Computed values

At the r²SCAN level, beta-LiAl shows an atomic volume of 15.9 Å3/atom.
According to AM05, tetragonal WNi3Cu2 in No. 123 has an atomic volume of 11.5 Å3/atom.
At the AM05 level, V2Pt3 in I4/mmm shows an atomic volume of 13.9 Å3/atom.
Experimentally, unstrained TaS2 (Fmm2) has a volume of 35.06 Å³/atom (diffraction). According to rev-vdW-DF2, 3R-TaS2 (+1% biaxial strain in the (0001) plane) has an atomic volume of 19.5 Å3/atom.
Measurements on Cu3SbS4 (I-42m) find a volume of 19.55 Å³/atom (diffraction). At the WC level, cubic Cu3SbS4 in No. 215 shows an atomic volume of 19.4 Å3/atom.
At the MACE-MPA-0 (machine-learned potential) level, hexagonal Hf3Co2In3 in No. 189 shows an atomic volume of 18.5 Å3/atom.
According to r²SCAN, monoclinic SrInBi2 in No. 12 has an atomic volume of 31.3 Å3/atom.
At the GGA-PBEsol level, CaLaCu4 in Imm2 shows an atomic volume of 18.4 Å3/atom.
At the LDA level, tetragonal Cd2SnSiAs4 in No. 121 (+2.4% uniaxial strain along [100]) shows an atomic volume of 25.4 Å3/atom.
At the HISS+SOC level, monoclinic Ag2In2TeSe3 in No. 5 shows an atomic volume of 29.2 Å3/atom.
When unstrained HfSiO4 (I41/amd) is measured, the volume is 10.73 Å³/atom (diffraction). At the r²SCAN level, tetragonal HfSiO4 in No. 141 (-1.5% biaxial strain in the (001) plane) shows an atomic volume of 10.6 Å3/atom.
According to r²SCAN, TiSiO4 in I-4 has an atomic volume of 20.5 Å3/atom.
At the GGA-PBEsol level, cubic SrMgAgBi in No. 216 shows an atomic volume of 26.3 Å3/atom.
According to GGA-PBEsol, triclinic MoNi5 in No. 2 has an atomic volume of 11.1 Å3/atom.
At the MACE-MPA-0 (machine-learned potential) level, monoclinic KInSTe in No. 9 shows an atomic volume of 36.0 Å3/atom.
According to r²SCAN, B1 MgSe (+2.4% uniaxial strain along [001]) has an atomic volume of 20.8 Å3/atom.
According to TM, tetragonal YGaO2Se in No. 99 (remark: doubtful: the cell isn't fully relaxed) has an atomic volume of 16.4 Å3/atom.
According to GFN1-xTB (tight binding), trigonal GaAlAs2 in No. 156 (+1% biaxial strain in the (0001) plane) has an atomic volume of 23.2 Å3/atom.
At the r2SCAN+rVV10 level, trigonal TaTiSn2C4 in No. 156 shows an atomic volume of 14.8 Å3/atom.
At the MACE-MPA-0 (machine-learned potential) level, rhombohedral Ge7Si3 in No. 160 shows an atomic volume of 22.4 Å3/atom.
According to vdW-DF-cx, tetragonal SrCuZnGa2 in No. 119 has an atomic volume of 19.2 Å3/atom.
According to vdW-DF-cx, tetragonal BaAu2B2 in No. 139 has an atomic volume of 19.1 Å3/atom.
According to r²SCAN, tetragonal Fe5Ni in No. 123 (+3% uniaxial strain along [001]) (remark: not the ground state) has an atomic volume of 11.9 Å3/atom.
In the lab, unstrained SiO2 (C2221) shows a volume of 15.08 Å³/atom (diffraction). At the Tersoff (force field) level, orthorhombic tridymite (SiO2) in No. 20 (-0.8% uniaxial strain along [100]) shows an atomic volume of 15.6 Å3/atom.